Simulation summary

formula, space group, case, theory, remark, result, measured
TiNi2Al3, P-3m1, "(10-10) surface, 7.2 Å film", DFT-PBE, -, theoretical band gap 0.0 eV, -
WMo₃Se₆Te₂, Pm, -, PBE+D3(BJ), -, volume 21 Å³ per atom, -
SnC, P63mc, "neutral C vacancy (site 2 of 2), under +0.8% of biaxial strain in the (0001) plane, 32-atom cell, C-rich", DFT (LDA), doubtful: it includes the strain energy of another functional's geometry, defect formation energy 0.2 eV, -
Al₂Cu(101̄0) surface, P3̄m1, 12.3 Å thin film, EAM (force field), -, surface energy 1.3 J/m², -
Mn2Fe2Ni7Pt5, I-42m, -, DFT-PBE, -, energy of formation -0.2 eV per atom, -
Hf3AlN, Cmcm, "(110) surface, 12.6 Å film", MACE-MPA-0 (machine-learned potential), -, surface energy 2.0 J/m², -
gallium monophosphide (GaP), C2/m, -, DFT (r2SCAN), -, volume 20 Å³ per atom, GaP (F-43m): volume 20.24 Å³/atom (diffraction)
MoSeTe, Pmn2₁, "two-dimensional (2D) nanosheet, layer count 4", HSEsol, "doubtful: the step to a band edge, which was taken from another method's bands, may not hold here", electron affinity 5.0 eV, -